First-principles data

Formula & Symmetry & System & Theory & Remark & Result & measured \\
\hline
RbTlCuAuI$_{4}$ & C2, No. 5 & +1% uniaxial strain along [100], other dimensions held & HSE12s & - & theoretical smallest direct gap 3.812 eV; energy relative to the unstrained cell 0.222 meV/atom; uniaxial stress, positive in tension 0.177 GPa & - \\
CrMn$_{2}$Ga & Fm$\bar{3}$m, No. 225 & - & DFT (PBEsol) & doubtful & density of states within about 0.2 eV of the Fermi level 0.788 states/eV per atom; mean Fermi velocity 2.211 10⁵ m/s; spin polarisation near the Fermi level -74.70 %; shear modulus (Hill average) 96.02 GPa; Young's modulus (Hill average) 252.1 GPa; elastic constant C11 311.7 GPa & - \\
MgCd$_{5}$Pt$_{4}$Au$_{2}$ & I4/mmm, No. 139 & - & r2SCAN meta-GGA & - & formation energy -0.41 eV/atom & - \\
delafossite CuInO2 & R-3m & - & BEEF-vdW & without LO-TO splitting & highest zone-center phonon 618 cm-1 & highest zone-centre phonon = 678 cm⁻¹ (3-layer polytype, powder, Raman) \\